KMgP (space group #129) was studied in r²SCANh, where its calculated bandgap energy equals 2.8 eV.

rock-salt BaTe (space group #225) was studied in DFT-HSE06, where its calculated bandgap energy equals 2.3 eV.

Within DFT-r2SCAN, SrCaCuH6 (space group #129) is found to have a formation enthalpy of -0.3 eV/atom.

Within r²SCAN+U, RbMoTeF5 (space group P-1) is found to have a formation enthalpy of -2.4 eV/atom.

Within r²SCAN+U+rVV10, VBr3 (space group #15) is found to have a maximum atomic magnetic moment μ_max of 1.79 μB, a saturation magnetization of 0.00 T and an energy by which FM order is favored over the best competing order of -37.4 meV per magnetic atom.

Within DFT-PBE, cubic MnZrF6 (space group #225) is found to have a volume of 18 Å3/atom.

Ba(ClO4)2 (space group #12) was studied in DFT-HSE06, where its calculated bandgap energy equals 7.4 eV.

Within DFT-HSE06, RbCuBr4 (space group #14) is found to have a calculated direct band gap of 1.42 eV.

Within DFT-r2SCAN, OsSbS (space group P21/c) is found to have a shear modulus μ of 108 GPa and a modulus of elasticity of 265 GPa.

Ag2VO4 (space group #12) was studied in DFT-r2SCAN, where its calculated bandgap energy equals 0.3 eV.

Within DFT-PBE, Mg7V2O9 (space group #162) is found to have a volume of 10 Å3/atom.

Experiment gives CoCrO4 (Cmcm) a volume of 11.92 Å³/atom (diffraction). Within r²SCAN+U, CoCrO4 (space group F-43m) is found to have a volume of 23 Å3/atom.

Within DD-r²SCANH with spin-orbit coupling, Cs2HgZnF6 (space group #166) is found to have a calculated bandgap energy of 6.9 eV.

As measured, BiI (C2/m) has a volume of 39.78 Å³/atom (diffraction). Within r²SCAN+rVV10, BiI (space group #11) is found to have a volume of 41 Å3/atom.

Within DFT-r2SCAN, HoAu3 (space group P63/mmc) is found to have a volumetric mass density of 15.96 g/cm3, an E_hull (compound itself excluded from the hull) of 43 meV atom⁻¹ and a DOS at E_F of 0.39 per eV per atom.

Within HSEsol, Cu2CdHfTe4 (space group #121) is found to have a volume of 29 Å3/atom.